According to LDA, epsilon-Bi2O3 [Pccn, no. 56] has an atomic volume of 17.0 Å3/atom. Experimentally, Bi2O3 (Pccn) has a volume of 17.62 Å³/atom (293 K, diffraction).
According to PET-OMat-S (machine-learned potential), rhombohedral ZrTiSb2 [R-3m, no. 166] has an atomic volume of 23.5 Å3/atom.